crystal, symmetry, case, expt., functional, remark, result
S3SeW2, No. 187, P-6m2 order with 15% unlike pairs, -, SevenNet-0 (machine-learned potential), doubtful: it includes the strain energy of another functional's geometry, E_form -0.8 eV atom⁻¹
C6Nb5Ta, No. 174, -, -, DFT-PBEsol, -, atomic volume 12 Å^3/atom
NbS7SeW3, No. 6, +2% biaxial strain in the (001) plane, -, GFN1-xTB (tight binding), -, atomic volume 18 Å^3/atom
AuBrILi, No. 156, -, -, PET-MAD-S 1.6+D3(BJ) (machine-learned potential), -, minimum optical phonon frequency ω_min at the Γ point (imaginary modes negative) -36.87 1/cm
AgAl8CuNi2Pt4, No. 44, +1% biaxial strain in the (001) plane, -, DFT-PBE, -, density of states within about 0.4 eV of the Fermi energy 0.292 states/eV per atom; direction-averaged in-plane stress σ_ip (positive for tension) 1.088 GPa
Y2Mn2O7, Fd-3m, "+1.5% biaxial strain in the (001) plane, other dimensions held", "unstrained Y2Mn2O7 (Fd-3m): saturation moment per atom 0.4818 μB (powder, 5 K, magnetization versus field)", DFT-PBEsol, -, magnetization M 0.5 μ_B/atom
AlIn2N3, No. 156, -, -, DFT-PBEsol, -, atomic volume 14 Å^3/atom
Sn5Ge3C2, Cm, -, -, PET-MAD-S 1.6 (machine-learned potential), -, E_form 0.6 eV atom⁻¹
HfSe4Ti, No. 119, -, -, DFT (r2SCAN), doubtful, density of states within about 0.2 eV of the Fermi energy 0.113 states/eV per atom
S5Se3Sn4, No. 8, -4.5% biaxial strain in the (100) plane, -, DFT-PBEsol, -, strain energy 25.24 meV/atom; direction-averaged in-plane stress σ_ip (positive for tension) -3.993 GPa
Sc2InN3, Immm, -3.6% uniaxial strain along [100], -, DFT-PBE, -, longest In–neighbour distance in the first coordination sphere 2.319 Å; average transverse strain 0.802 %
BeCSnTe, No. 160, -, -, DFT-PBEsol, -, density of states within about 0.2 eV of the Fermi energy 0.546 states/eV per atom; mean Fermi speed 7.240 10⁵ m/s
CoNiPt6, No. 99, -, -, DFT-PBEsol, not the ground state, atomic volume 14 Å^3/atom
NaSbSe2, No. 166, -, -, DFT-PBEsol, -, atomic volume 25 Å^3/atom
NbCoCu, Imma, -, -, DFT-PBEsol, -, cell length a 4.673 Å; lattice constant b 4.842 Å; c 6.755 Å; D_calc 9.359 g/cm³; average nearest-neighbor distance ⟨d_NN⟩ 2.496 Å; d_min(Cu–first shell) 2.337 Å
NaPbSi, No. 194, -, -, DFT (r2SCAN), -, E_form 0.1 eV atom⁻¹
Co4NiSi10, No. 139, -2% biaxial strain in the (110) plane, -, DFT-PBEsol, -, atomic volume 12 Å^3/atom
CGe3, No. 8, -, -, DFT (LDA), -, E_form 0.5 eV atom⁻¹
CrMoSi2, No. 4, -0.8% biaxial strain in the (001) plane, -, revPBE, doubtful, magnetization M 0.2 μ_B/atom
CoPdSi2, No. 31, -, -, DFT-PBEsol, -, atomic volume 13 Å^3/atom
AlAs2Ga, No. 123, -, -, HSE03+SOC, -, calculated band-gap energy 0.0 eV
CLi4SrTe, No. 160, -, -, DFT-PBE, -, atomic volume 18 Å^3/atom
Al4GeSiS10, Pmn21, "+1.6% biaxial strain in the (001) plane, other dimensions held", -, PET-OMat-S (machine-learned potential), -, strain energy 4.298 meV/atom; direction-averaged in-plane stress σ_ip (positive for tension) 1.910 GPa
L12 Ni3Fe, Pm-3m, -, "ordered moment 2.99 μB (Cu3Au type, for Fe, ordered state)", AM05, -, density of states within about 0.2 eV of the Fermi energy 0.763 states/eV per atom; mean Fermi speed 2.839 10⁵ m/s; DOS spin polarization near E_F -57.38 %; maximum local spin moment 2.804 μB
MgCd2ZnS4, P3m1, -, -, DFT (LDA), -, CBM effective mass 0.15 mₑ
HfO6Sr2Ti, No. 12, -, -, MS2, -, E_form -3.5 eV atom⁻¹
Pb4SnSe3Te2, Cm, -, -, DFT-PBE, doubtful, CBM effective mass 0.13 mₑ
AsGaInSb, No. 160, -, -, DFT-PBE, -, cell length a 4.387 Å; c 21.47 Å; D_calc 5.307 g/cm³; average nearest-neighbor distance ⟨d_NN⟩ 2.590 Å; d_min(In–first shell) 2.686 Å; longest In–neighbour distance in the first coordination sphere 2.870 Å
TiRuO4, Cmmm, -, -, DFT-PBE, -, density of states within about 0.2 eV of the Fermi energy 0.689 states/eV per atom
Y6InGaN8, C2/m, +0.8% uniaxial strain along [010], -, DFT (LDA), -, longest In–neighbour distance in the first coordination sphere 2.350 Å; average transverse strain -0.222 %
GeSiC2, R3m, -0.5% biaxial strain in the (11-20) plane, -, DFT-PBEsol, -, strain energy 0.924 meV/atom; direction-averaged in-plane stress σ_ip (positive for tension) -2.581 GPa
Ga2O3, R-3c, on the lattice of Fe2O3, -, DFT-PBEsol, -, average nearest-neighbor distance ⟨d_NN⟩ 1.834 Å; Ga-site bond length averaged over the 6 nearest neighbours 1.906 Å